Calculated properties

Compound & Symmetry & Case & Theory & Remark & Highest phonon wavenumber at q = 0 (without LO–TO splitting) [cm-1] & experiment \\
\hline
orthorhombic Sc$_4$As$_3$Se & Cmmm & cell parameters taken from Sc$_4$Sb$_3$Se & r2SCAN meta-GGA & without LO-TO splitting & 223 & - \\
hexagonal barium titanium arsenide BaTiAs$_2$ & P6$_3$/mmc & - & PET-OMat-S (machine-learned potential) & without LO-TO splitting & 237 & - \\
cubic intermetallic HfZn$_3$ & Pm-3m & - & SOGGA & without LO-TO splitting & 201 & - \\
hexagonal GaTe & P63/mmc & - & DFT-LDA & without LO-TO splitting & 291 & GaTe (P63/mmc): highest zone-centre phonon = 287.1 cm⁻¹ (film, micro-Raman) \\